CuAu-ordered GaAlAs2 (P-4m2), +2% uniaxial strain along [001] | PBE+D3(BJ) | calculated direct gap Eg,dir 0.945 eV
beta-NaFeO2-type MgSiN2, biaxial ε∥ = +2%, (010) plane | WC | calculated direct gap Eg,dir 4.178 eV; vs experiment: MgSiN2 (Pna21): smallest direct gap = 6.35 eV (film, optical transmittance)
Si2GeSn (Pmm2), biaxial ε∥ = -2.4%, (001) plane | PBE0 | calculated direct gap Eg,dir 1.589 eV
Ga4As3P (P-43m) | PBEsol | calculated direct gap Eg,dir 0.734 eV; vs experiment: Ga4As3P (alloy, F-43m): band gap = 1.72 eV (film, photoluminescence)